Calculated properties

| crystal | symmetry | case | method | remark | cell volume per atom [Å³ per atom] | measured |
|---|---|---|---|---|---|---|
| GaAlAs₂ | P3m1, no. 156 | biaxially strained by +1.5% in the (0001) plane | r²SCAN | - | 23.4 | - |
| Mg₂CdZn₂Te₅ | I4̄m2, no. 119 | - | MS-PBEl | - | 32.4 | - |
| boron selenide | Cmc2₁, no. 36 | - | r²SCAN | - | 17.4 | - |
| Co₄Ni₅PtCu₂ | I4/mmm, no. 139 | - | PET-OMat-S (machine-learned potential) | - | 11.4 | - |
| In3AlSe6 | R3 | +1.5% biaxial strain in the (0001) plane | r²SCAN | - | 24.9 | - |
| W₃Mn | Fm3̄m, no. 225 | - | r²SCAN | - | 15.1 | - |
| KIrSe2 | R-3m | - | GGA-PBEsol | - | 22.3 | - |
| La₂TiNbGe₂ | P4̄m2, no. 115 | biaxially strained by +2% in the (001) plane | HISS | - | 24.5 | - |
| La₃SnO₂ | Fmmm, no. 69 | - | SevenNet-0 (machine-learned potential) | - | 23.2 | - |
| Ga₂AlN₃ | I4̄m2, no. 119 | biaxially strained by -2.25% in the (110) plane | r²SCAN | - | 10.8 | - |
| Sn₄PbS₂Se₃ | Imm2, no. 44 | P = 2 GPa | GGA-PBEsol | - | 24.8 | - |
| Na₂Li₂SnO₄ | C2/m, no. 12 | +1.5% [100] uniaxial strain | DFT-LDA | - | 11.7 | - |
| chalcopyrite copper aluminum ditelluride | - | biaxially strained by +3% in the (100) plane | r2SCAN0 | - | 27.9 | - |
| CrMn2Pd | Fm-3m | - | r²SCAN | - | 15.5 | - |
| BaYPd₂Al₄ | Amm2, no. 38 | - | rVV10 | - | 22.1 | - |
| PdNi₂InSb | P3m1, no. 156 | - | MACE-MPA-0 (machine-learned potential) | - | 16.8 | - |
| TaNbCu₃In₃ | P4mm, no. 99 | - | PET-OMAD-S (machine-learned potential) | - | 16.8 | - |
| RbMg₄P₂Bi | P4/mmm, no. 123 | - | r2SCAN+D3(BJ) | - | 26.7 | - |
| K₂NaAuO | P4/mmm, no. 123 | - | HSE | - | 26.1 | - |
| KCd₂InSe₄ | I4̄2m, no. 121 | biaxially strained by +1% in the (001) plane | MS0 | doubtful: it relaxed to a cell whose proportions differ from the given one's by over 8% | 31.7 | - |
| Ti₂InN | R3̄m, no. 166 | - | MACE-MPA-0 (machine-learned potential) | - | 14.6 | - |
| L10 VPt | - | - | r²SCAN | - | 14.0 | volume 14.08 Å³/atom (diffraction) |
| GaAsS₃Se | P1, no. 1 | - | r²SCAN | - | 25.2 | - |
| InAt3 | C2/m | - | DFT-LDA | - | 40.7 | - |
| chalcopyrite zinc silicon phosphide | - | +1.6% [100] uniaxial strain | PET-OMat-S (machine-learned potential) | - | 19.4 | - |
| zinc-blende BeS | F-43m | -1.5% biaxial strain in the (111) plane | optPBE-vdW | - | 14.3 | - |
| PdSnIn2 | Cmmm | - | r²SCAN | - | 25.2 | - |
| barium zincate | R3̄m, no. 166 | - | SevenNet-l3i5 (machine-learned potential) | - | 23.2 | BaZnO2 (P3121): volume 17.00 Å³/atom (diffraction) |
| cadmium orthosilicate | P3̄m1, no. 164 | - | DFT-LDA | - | 12.8 | - |
| VRh | Cmmm, no. 65 | biaxially strained by +1.5% in the (100) plane | HISS | - | 13.4 | unstrained VRh (P4/mmm): volume 13.58 Å³/atom (diffraction) |
| ZrTe | P4/nmm | - | r2SCAN+D3(BJ)-ATM | - | 25.4 | ZrTe (P-6m2): volume 23.63 Å³/atom (diffraction) |
| TiVGe | I4/mmm, no. 139 | - | r2SCAN+rVV10 | - | 14.8 | - |